| compound | space group | case | functional | remark | result | experiment |
|---|---|---|---|---|---|---|
| GaLi2BS4 | I-4, tetragonal | - | PET-OMat-S (machine-learned potential) | - | lowest optical phonon at the zone centre (negative if imaginary) 127.0 cm⁻¹ | - |
| CdRb2F2I2 | I4/mmm, tetragonal | -1.5% biaxial strain in the (001) plane | SOGGA | - | lowest optical phonon at the zone centre (negative if imaginary) 37.71 cm⁻¹; mean electronic relative permittivity 3.499; long-wavelength refractive index (mean over directions) 1.871; birefringence (extraordinary less ordinary index) 0.149 | - |
| PbPtCd2Sr | I4mm, tetragonal | - | HSE | - | lowest optical phonon at the zone centre (negative if imaginary) 44.21 cm⁻¹ | - |
| OsNb11 | Immm, orthorhombic | at 6 GPa | r²SCAN | - | lowest optical phonon at the zone centre (negative if imaginary) 117.8 cm⁻¹ | - |
| Al2CdBa2O6 | C2/m, monoclinic | - | r²SCAN | - | lowest optical phonon at the zone centre (negative if imaginary) 16.02 cm⁻¹; mean electronic relative permittivity 3.648; long-wavelength refractive index (mean over directions) 1.910 | - |
| Ti2Pt2S3Se5 | Pm | - | rVV10 | - | lowest optical phonon at the zone centre (negative if imaginary) -63.55 cm⁻¹ | - |
| Mg2CdZn3O6 | P3m1 | +0.8% biaxial strain in the (10-10) plane | r²SCAN | - | lowest optical phonon at the zone centre (negative if imaginary) 61.22 cm⁻¹; mean electronic relative permittivity 4.282; long-wavelength refractive index (mean over directions) 2.069 | - |
| In3BN2P2 | P-4m2 | - | PET-OMAD-S (machine-learned potential) | - | lowest optical phonon at the zone centre (negative if imaginary) 74.41 cm⁻¹ | - |
| In2ScYN4 | P4/mmm, tetragonal | +3.6% biaxial strain in the (001) plane | DFT-LDA | doubtful | lowest optical phonon at the zone centre (negative if imaginary) -179.7 cm⁻¹ | - |
| AlGa3InN5 | R3m, rhombohedral | +1.6% biaxial strain in the (0001) plane | HSE | - | lowest optical phonon at the zone centre (negative if imaginary) 72.56 cm⁻¹ | - |
| IrCdNaH6 | F-43m, cubic | at 5 GPa | HISS+SOC | - | lowest optical phonon at the zone centre (negative if imaginary) 91.52 cm⁻¹ | - |
| Ge3SeTe2 | P3m1, trigonal | +2.4% biaxial strain in the (0001) plane, other dimensions held | HSE | - | lowest optical phonon at the zone centre (negative if imaginary) 46.33 cm⁻¹ | - |
| monoclinic indium orthotantalate | - | +2.25% shear strain between [100] and [010] | r²SCAN | - | lowest optical phonon at the zone centre (negative if imaginary) 108.1 cm⁻¹; mean electronic relative permittivity 4.490; long-wavelength refractive index (mean over directions) 2.119 | - |
| MnPSe | Pmn2_1, orthorhombic | - | r²SCAN | - | lowest optical phonon at the zone centre (negative if imaginary) 159.3 cm⁻¹ | - |
| InSc2N3 | Immm, orthorhombic | at 5 GPa | GGA-PBEsol | - | lowest optical phonon at the zone centre (negative if imaginary) 142.6 cm⁻¹; mean lattice thermal conductivity at 300 K 16.92 W/(m K); mean lattice thermal conductivity at 300 K with a single isotope of each element 16.94 W/(m K) | - |
| Zn5STe4 | I-4m2, tetragonal | - | PET-OMAD-S (machine-learned potential) | - | lowest optical phonon at the zone centre (negative if imaginary) 43.62 cm⁻¹; mean lattice thermal conductivity at 300 K 8.815 W/(m K); lattice thermal conductivity across the c axis at 300 K 10.10 W/(m K); mean lattice thermal conductivity at 300 K with a single isotope of each element 9.090 W/(m K) | - |
| AlScCs2Te4 | C2, monoclinic | +3% biaxial strain in the (001) plane | GGA-PBEsol | - | lowest optical phonon at the zone centre (negative if imaginary) 20.38 cm⁻¹; mean electronic relative permittivity 4.768; long-wavelength refractive index (mean over directions) 2.184 | - |
| PoCl | C2/m, monoclinic | - | DFT-LDA | doubtful: it relaxed to a cell whose proportions differ from the given one's by over 8% | lowest optical phonon at the zone centre (negative if imaginary) 36.06 cm⁻¹ | - |
| InYSTe | R3m, rhombohedral | - | GGA-PBEsol | - | lowest optical phonon at the zone centre (negative if imaginary) 58.79 cm⁻¹; mean electronic relative permittivity 11.65; lattice thermal conductivity along the c axis at 300 K 0.887 W/(m K); long-wavelength refractive index (mean over directions) 3.413 | - |
| wurtzite AlN | P63mc | +1.5% shear strain between [0001] and [1-100] | r²SCAN | - | lowest optical phonon at the zone centre (negative if imaginary) 249.7 cm⁻¹; mean lattice thermal conductivity at 300 K 334.1 W/(m K); lattice thermal conductivity across the c axis at 300 K 348.0 W/(m K); lattice thermal conductivity along the c axis at 300 K 306.3 W/(m K); mean lattice thermal conductivity at 300 K with a single isotope of each element 334.5 W/(m K) | unstrained AlN (P63mc): thermal conductivity 285 W/(m K) (300 K), thermal conductivity 180 W/(m K) (ceramic, sintered), thermal conductivity 285 W/(m K) (295 K) |
| VTi2Si2Ge | Cmmm, orthorhombic | - | GGA-PBEsol | - | lowest optical phonon at the zone centre (negative if imaginary) 58.96 cm⁻¹; electron-phonon coupling constant λ 0.878; electrons' mean free path at 300 K 2.851 nm | - |
| BiBaLi | P-6m2, hexagonal | - | PET-MAD-S 1.6 (machine-learned potential) | - | lowest optical phonon at the zone centre (negative if imaginary) 69.30 cm⁻¹; mean lattice thermal conductivity at 300 K 3.728 W/(m K); lattice thermal conductivity across the c axis at 300 K 4.143 W/(m K); lattice thermal conductivity along the c axis at 300 K 2.900 W/(m K); mean lattice thermal conductivity at 300 K with a single isotope of each element 3.747 W/(m K) | - |
| CuGePSe | R3m, rhombohedral | - | r²SCAN | - | lowest optical phonon at the zone centre (negative if imaginary) 64.29 cm⁻¹ | - |
| Ag3Pt | Pm-3m, cubic | - | WC | - | lowest optical phonon at the zone centre (negative if imaginary) 114.6 cm⁻¹ | - |
| CoSb2-type iridium dinitride | - | +2.4% uniaxial strain along [010] | GGA-PBEsol | - | lowest optical phonon at the zone centre (negative if imaginary) 173.1 cm⁻¹ | - |
| gamma-Nb4N3 | I4/mmm | - | PET-OMat-S (machine-learned potential) | - | lowest optical phonon at the zone centre (negative if imaginary) 79.01 cm⁻¹ | - |
| SrRhO3 | Imma | - | r²SCAN | - | lowest optical phonon at the zone centre (negative if imaginary) 96.44 cm⁻¹ | - |
| GeSi6C | R3m | +2.4% uniaxial strain along [1-100], other dimensions held | r²SCAN | - | lowest optical phonon at the zone centre (negative if imaginary) 91.79 cm⁻¹ | - |
| PdNb2 | Fmmm, orthorhombic | +0.5% biaxial strain in the (100) plane | GGA-PBEsol | - | lowest optical phonon at the zone centre (negative if imaginary) 81.62 cm⁻¹ | - |
| BaNa4Sb2 | R-3m, rhombohedral | - | PET-MAD-S 1.6 (machine-learned potential) | - | lowest optical phonon at the zone centre (negative if imaginary) 59.58 cm⁻¹ | - |
| NaYOS | R-3m, rhombohedral | on the lattice of YAgOS | GGA-PBEsol | - | lowest optical phonon at the zone centre (negative if imaginary) 110.3 cm⁻¹ | - |
| HgLiI3 | C2/m, monoclinic | - | PET-OMat-S+D3(BJ) (machine-learned potential) | - | lowest optical phonon at the zone centre (negative if imaginary) 16.99 cm⁻¹ | - |